First-principles data

## FeNiTe2 (P-3m1, #164), biaxially strained by -3.6% in the (11-20) plane, cell otherwise fixed
DFT-PBEsol results
average nearest-neighbor distance: 2.501 Å
minimum distance from Te to its nearest neighbors: 2.497 Å
longest Te bond length in the first coordination shell: 2.578 Å

## ordered CdS0.5Se0.5 (P-4m2, #115), (001) biaxial strain, ε = +3%
Stillinger-Weber (force field) results
energy relative to the unstrained structure: 14.59 meV atom⁻¹
average in-plane stress (σxx + σyy)/2 (tensile > 0): 2.860 GPa

## ZrSn3S8 (R-3m), +0.8% uniaxial strain along [0001]
r2SCAN+D3(BJ)-ATM results
electron effective mass m*: 0.45 m_0

## CaSn (Cmcm, #63)
DFT-PBE results
D(E) averaged from about 0.2 eV below to about 0.2 eV above EF: 0.501 states/eV per atom

## ScH2Cl (P6/mmm, #191)
DFT-PBE results
frequency of the lowest Γ-point optical mode (negative values denote imaginary frequencies): 70.21 1/cm

## Cd4SeTe3 (R3m), at 4 GPa
DFT-PBE results
a: 4.482 Å
lattice constant c: 43.86 Å
mass density: 5.949 g cm⁻³
average nearest-neighbor distance: 2.721 Å
minimum distance from Te to its nearest neighbors: 2.771 Å
longest Te bond length in the first coordination shell: 2.795 Å

## BaCo4InO7 (Cmc21)
PBE+U results
volume per atom: 13.5 Å^3/atom

## GeO2 (C2, #5)
PET-OMAD-S (machine-learned potential) results
volume per atom: 19.6 Å^3/atom
experimental value: GeO2 (P42/mnm): volume = 9.26 Å³/atom (diffraction)

## ordered SrZr0.5Ti0.5O3 (I4/m, #87), under uniaxial strain of -0.5% in the [001] direction
DFT-PBEsol results
frequency of the lowest Γ-point optical mode (negative values denote imaginary frequencies): -49.71 1/cm
direction-averaged optical dielectric constant: 5.366
long-wavelength index of refraction (isotropic average): 2.317
optical anisotropy Δn (ne − no): 0.024

## HfSi7C4Ge4 (P3m1, #156)
DFT (LDA) results
D(E) averaged from about 0.4 eV below to about 0.4 eV above EF: 0.295 states/eV per atom

## Fe3CoB4 (Pm, #6), under uniaxial strain of +2% in the [001] direction
DFT-PBEsol results
D(E) averaged from about 0.2 eV below to about 0.2 eV above EF: 0.680 states/eV per atom
spin polarisation of the electronic states near the Fermi level: -71.52 %
maximum spin magnetic moment on a single atom: 1.255 μ_B
energy relative to the unstrained structure: 2.084 meV atom⁻¹
σ (uniaxial, tension positive): 4.581 GPa

## ferroelectric LiTaO3 (R3c, #161)
DFT-r2SCAN results
electron effective mass m*: 1.09 m_0

## PdNi (R-3m), +2% biaxial strain in the (0001) plane, other dimensions held
DFT-PBEsol results
average nearest-neighbor distance: 2.608 Å
minimum distance from Pd to its nearest neighbors: 2.608 Å
longest Pd bond length in the first coordination shell: 2.709 Å

## ordered PbZr0.5Hf0.5O3 (Pmm2, #25), under uniaxial strain of +0.8% in the [001] direction
DFT-PBE results
calculated direct gap Eg,dir: 2.499 eV

## ZrGeO4 (C2/m, #12)
DFT-PBEsol results
θD from elastic constants: 350.1 K

## ordered Hg0.5Cd0.5Se0.5Te0.5 (P2221, #17)
WC results
remark: doubtful: it includes the strain energy of another functional's geometry
relative energy vs. Pmm2 ordering: -0.717 meV atom⁻¹

## ordered ZrSe0.25Te1.75 (P3m1, #156), fixed Mo4SeTe7 cell
rVV10 results
D(E) averaged from about 0.4 eV below to about 0.4 eV above EF: 0.893 states/eV per atom
elastic modulus C11: -32.96 GPa
elastic modulus C12: 106.6 GPa
elastic modulus C13: 55.71 GPa
elastic modulus C33: 101.1 GPa
elastic modulus C44: 11.28 GPa

## Ag4Cu3FeF12 (P-1)
PBE+U results
a: 5.728 Å
b-axis lattice constant: 5.746 Å
lattice constant c: 8.170 Å

## BiGaO3 (R-3c, #167)
SevenNet-l3i5 (machine-learned potential) results
ΔE relative to Pm-3m: -138.1 meV atom⁻¹

## monoclinic ZrO2 (P21/c, #14), under uniaxial strain of -1% in the [010] direction
DFT-PBEsol results
longest O bond length in the first coordination shell: 2.249 Å
avg. transverse strain εT: 0.483 %

## In4GaAlP6 (Cm, #8), under uniaxial strain of +1.5% in the [100] direction
DFT-r2SCAN results
electron effective mass m*: 0.12 m_0

## NbWS2Se2 (Pm, #6)
PBE+D3(BJ) results
D(E) averaged from about 0.4 eV below to about 0.4 eV above EF: 0.380 states/eV per atom

## Sb2RuFeO6 (R3, #146)
revTPSS results
D(E) averaged from about 0.2 eV below to about 0.2 eV above EF: 0.607 states/eV per atom
spin polarisation of the electronic states near the Fermi level: 48.75 %
maximum spin magnetic moment on a single atom: 3.775 μ_B

## wurtzite GaSb (P63mc, #186)
DFT-r2SCAN results
K0: 54 GPa
experimental value: GaSb (cubic, F-43m): bulk modulus = 55 GPa